Calculated properties

DFT (PBEsol) predicts that monoclinic Pr2Lu4O9 in No. 8 has a formation energy per atom of -3.5 eV/atom.
DFT (PBE) predicts that hexagonal CsCoI3 in No. 194 has a formation energy per atom of -0.6 eV/atom.
r²SCANh gives Cs2MnF4 in I4/mmm a formation energy per atom of -3.0 eV/atom.
r²SCAN+rVV10 gives orthorhombic Ca2AuN in No. 63 a bulk modulus B of 68 GPa.
DFT (r2SCAN) gives hexagonal AcIn3 in No. 194 a bulk modulus B of 52 GPa.
DFT (r2SCAN) gives orthorhombic SrCaCo2O5 in No. 26 a formation energy per atom of -2.1 eV/atom.
DFT (r2SCAN) predicts that Mn4PtAu in P4/mmm has a V/N of 15 Å³/atom.
DFT (r2SCAN) predicts that hexagonal thallium(I) orthoborate (Tl3BO3) in No. 176 has a total magnetic moment per atom of 0.0 Bohr magnetons per atom.
DFT (r2SCAN) gives monoclinic rhodium orthovanadate (RhVO4) in No. 8 a formation energy per atom of -1.8 eV/atom.
DFT (r2SCAN) predicts that tetragonal LiCu2TaSe4 in No. 111 has a formation energy per atom of -0.8 eV/atom.
r²SCAN0 gives monoclinic Li2ZrO3 in C2/c a calculated min. direct gap of 6.75 eV, a calculated density of 4.26 g/cc and an E_hull (compound itself excluded from the hull) of -14 meV atom⁻¹. As measured, it has a smallest direct gap of 5.5 eV (powder, UV-vis diffuse reflectance) and a density of 4.15 g/cm³.
DFT (r2SCAN) predicts that hexagonal CaCuP in No. 194 has a calculated density of 4.07 g/cc, an E_hull (compound itself excluded from the hull) of -133 meV atom⁻¹, a cohesive energy (E_coh) of 4.12 eV/atom and a DOS at EF of 0.04 per eV per atom.
DFT (PBE) gives orthorhombic K2LiCuTe2 in No. 72 a V/N of 29 Å³/atom.
r²SCAN+rVV10 predicts that tetragonal TlGdAgTe4 in No. 129 has a V/N of 29 Å³/atom.
DFT (r2SCAN) gives hexagonal Ti2GeN in No. 194 a V/N of 13 Å³/atom.
DFT (PBE) gives orthorhombic lead monoxide (PbO) in No. 63 a formation energy per atom of -1.0 eV/atom. In experiments on PbO (phase not stated), the formation enthalpy is -219 kJ/mol (298 K).
DFT (r2SCAN) predicts that hexagonal UPtAs in No. 194 has a calculated density of 13.41 g/cc, a cohesive energy (E_coh) of 5.68 eV/atom and a DOS at EF of 0.702 per eV per atom.
DFT (r2SCAN) predicts that tetragonal BaRu2Sb2 in No. 139 (no spin) has a V/N of 25 Å³/atom.
DFT (r2SCAN) predicts that rhombohedral NaInSe2 in No. 166 has a V/N of 24 Å³/atom. Measurements on it find a volume of 23.79 Å³/atom (diffraction).
hybrid DFT (HSE06) gives triclinic CrO2·H2O in No. 1 a calculated min. direct gap of 2.48 eV.
DFT (r2SCAN) gives monoclinic SrCuMnF7 in No. 15 a V/N of 14 Å³/atom.
r²SCAN linear response predicts that orthorhombic ferric oxychloride (FeOCl) in No. 59 has a linear-response Curie–Weiss temperature ΘCW of -686 K.
DFT (PBE) predicts that CeYS2 in R-3m has a formation energy per atom of -2.1 eV/atom.
DFT (PBE) predicts that PdO in P42/m has a formation energy per atom of -0.4 eV/atom. When PdO (P42/mmc) is measured, the formation enthalpy is -112 kJ/mol.